DFT results

## BaCaO2 [Pnma, #62]
DFT-r2SCAN results
volume per atom: 17.6 Å^3/atom

## CsMgScTe3 [Cmcm, #63]
r2SCAN+rVV10 results
bulk modulus K: 23 GPa

## pyrite-type ruthenium ditelluride, (210) surface
DFT-r2SCAN results
γ_surf: 1.13 J m-2

## CaCd2Sb2 [P-3m1, #164]
DFT-HSE06 results
volume per atom: 29.0 Å^3/atom
experiment: volume = 28.44 Å³/atom (diffraction)

## Na6ZnO4 [P63mc]
DFT-r2SCAN results
total magnetic moment per atom: 0.00 μB/atom

## AgInSeS [I2_12_12_1, #24]
r2SCAN+rVV10 results
modulus of rigidity: 13 GPa
Young's modulus (Y): 37 GPa

## Ag2HgSnTeSe3 [Cm, #8]
r2SCAN+rVV10 results
remark: with most of the surface rearranged
elongation of the Wulff shape: 1.02
Wulff shape flatness: 1.12
relative area of the most exposed facet family in the Wulff construction: 31 %
mean specific surface energy of the Wulff polyhedron: 0.367 J m-2
ΔE_f (5 nm particle): -0.141 eV/atom
Wulff shape sphericity Ψ: 0.92

## Y5W2O12 [C2/m, #12]
r2SCAN+U results
remark: the magnetic order is undecided
max. atomic moment: 0.18 μB
saturation magnetization: 0.05 T
min(E_non-FM) − E_FM: 0.0 meV per magnetic atom

## ZnGaSnSb3 [C222_1, #20]
r2SCAN+rVV10 results
mass density: 5.68 g/cm³
energy relative to competing phases: 3 meV per atom
E_coh: 2.88 eV/atom

## GdCu4Au [F-43m]
DFT-r2SCAN results
mass density: 11.31 g/cm³
energy relative to competing phases: -17 meV per atom
E_coh: 4.15 eV/atom
DOS(E_F): 0.49 per eV per atom

## Ni8Si [I4/mmm], compare: mixture
LDA against the same mixture relaxed again results
LDA energy relative to the mixture of competing phases: 15 meV per atom

## Bi2SiO5 (bismuth metasilicate) [Cmc2_1, #36]
an optimally tuned hybrid (PBE-based, with a spin-orbit correction) results
calculated difference between the minimum direct gap and the fundamental gap with the optimally tuned hybrid functional: 0.06 eV

## Pd21Ge8 [I41/a]
DFT-r2SCAN results
calculated band-gap energy: 0.00 eV

## CuIn2AsTe2 [I-4m2, #119], neutral vacancy on the copper sublattice
r2SCAN+rVV10 results
change in net magnetic moment per vacancy: 0.00 μB

## SrSc2O [R-3m, #166]
DFT-r2SCAN results
total magnetic moment per atom: 0.00 μB/atom

## NdCu2Mn5O12 [Immm, #71], (101) surface
DFT-r2SCAN results
γ_surf: 1.27 J m-2

## SrMgO2 [P3_121, #152], (02-21) surface
DFT-r2SCAN results
γ_surf: 1.20 J m-2

## Sr2CaReO6 [P2_1/c, #14]
DFT-r2SCAN results
remark: the magnetic order is undecided
max. atomic moment: 0.43 μB
saturation magnetization: 0.08 T
magnitude of the spin polarisation P at the Fermi energy: 100 %
min(E_non-FM) − E_FM: 2 meV per magnetic atom

## CdZnTe2 [I-42d, #122]
r2SCANh results
calculated direct band gap: 1.94 eV
mass density: 5.69 g/cm³
energy relative to competing phases: 5 meV per atom

## CaRh2O4 [Pnma, #62]
DFT-HSE06 results
formation energy: -1.61 eV/atom

## Mg3SeS2 [P-3m1, #164]
a fit to the RPA's screening (on r2SCAN's bands) results
range-separation parameter of the model dielectric function: 1.26 Å⁻¹

## Cu2VO3(PO4) [P-1, #2]
r2SCAN+U+rVV10 results
mass density: 4.07 g/cm³

## LaCoN3 [C2/m]
DFT-HSE06 results
calculated band-gap energy: 1.34 eV

## wurtzite zinc monosulfide
DFT-r2SCAN results
bulk modulus K: 78 GPa
experiment: bulk modulus = 76 GPa (single crystal)